| crystal | symmetry | system | functional | remark | calculated band gap [eV] | measured |
|---|---|---|---|---|---|---|
| ordered Al0.75Ga0.25O | P1 | +2.4% uniaxial strain along [001], other dimensions held | HSE06 hybrid DFT | - | 3.3 | - |
| fcc calcium | Fm-3m | - | GW (G0W0@PBEsol) | - | 0.0 | band gap = 0 eV (fcc, a metal, no gap) |
| Ge3O4 | P21/c | +1.5% uniaxial strain along [001], other dimensions held | DD-RSH-CAM | - | 3.8 | - |
| Al2PBi | Pmc21 | - | HSE06 hybrid DFT | - | 0.9 | - |
| TaZr2Se6 | P-3m1 | - | rVV10 | - | 0.0 | - |
| ilmenite-type MnNiO3 | - | -3% biaxial strain in the (0001) plane, other dimensions held | HSE06 hybrid DFT | - | 3.6 | MnNiO3 (rhombohedral, R-3): band gap = 2.2 eV (nanostructure, UV-visible absorption) |
| AuCd5 | P-62m | on the lattice of AuAg5 | AM05 | - | 0.0 | - |
| FeCd2Ag | P4/mmm | +3% biaxial strain in the (001) plane | HSE12s | - | 0.0 | - |
| Li2SiS3 | Cc | - | r2SCAN+D3(BJ) | - | 3.6 | - |
| InSiS3 | P-31m | - | SOGGA | - | 1.4 | - |
| MgScRh | P-62m | - | GGA-PBEsol | - | 0.0 | - |
| Cs2NiO2 | I4/mmm | - | HSE06 hybrid DFT | - | 3.9 | - |
| Cd3Hg3Se2Te4 | Cm | +2.4% uniaxial strain along [010], other dimensions held | CAM-B3LYP | - | 2.9 | - |
| Sn2PbGeSe8 | P2/m | +4.5% shear strain between [100] and [010] | r2SCAN+rVV10 | - | 0.0 | - |
| HfNb2Mo3 | Cmmm | on the lattice of TaNb2Mo3 | HSE06 hybrid DFT | - | 0.0 | - |
| distrontium germanide | Fm-3m | -1% uniaxial strain along [111] | HSE06 hybrid DFT | - | 0.7 | - |
| Sn3VS7Te | P3m1 | on the lattice of Sn3ZrS7Te | HSE06+D3(BJ) | - | 0.0 | - |
| H4PbNCl3 | R3 | +2.25% shear strain between [1-100] and [0001] | LMBJ | - | 3.9 | - |
| AlNi2 | I4/mmm | - | HISS | - | 0.0 | - |
| YScInN3 | P3m1 | -2% biaxial strain in the (0001) plane | HSE06 hybrid DFT | - | 2.0 | - |
| wurtzite-stannite MgCu2SiSe4 | - | - | DD-r2SCANH | - | 2.3 | - |
| strontium molybdate | I41/amd | on the lattice of BaMoO4 | GGA-PBEsol | - | 3.9 | - |
| ZrTa3Ge4Te4 | I4mm | - | r2SCAN+D3(BJ) | - | 0.0 | - |
| beta-manganese monoboride | - | -1% biaxial strain in the (100) plane | HSE06 hybrid DFT | - | 0.0 | unstrained MnB (Pnma): band gap = 0 eV (a metal, no gap) |
| L12 Pt3In | Pm-3m | - | optB88-vdW | - | 0.0 | band gap = 0 eV (Cu3Au type, a metal, no gap) |
| Mg2Sc2Ni | I4/mmm | +1% biaxial strain in the (001) plane | HSE06 hybrid DFT | - | 0.0 | - |
| Mg2CuSi2 | P4/mbm | - | DFT-LDA | - | 0.0 | - |
| corundum-type gallium oxide | - | +2% biaxial strain in the (10-10) plane | HSEsol | - | 4.1 | unstrained Ga2O3 (α, corundum, R-3c): band gap = 5.1 eV |
| Mg2PdAg | Fm-3m | - | BEEF-vdW | - | 0.0 | - |
| BaZnCO3F2 | P63/m | - | HSE03 | - | 6.8 | - |
| SiSn | P-6m2 | +1.6% biaxial strain in the (0001) plane, other dimensions held | r2SCAN meta-GGA | - | 0.2 | - |
| InBiO4 | P2/c | +3% biaxial strain in the (001) plane | M11 | doubtful | 6.1 | - |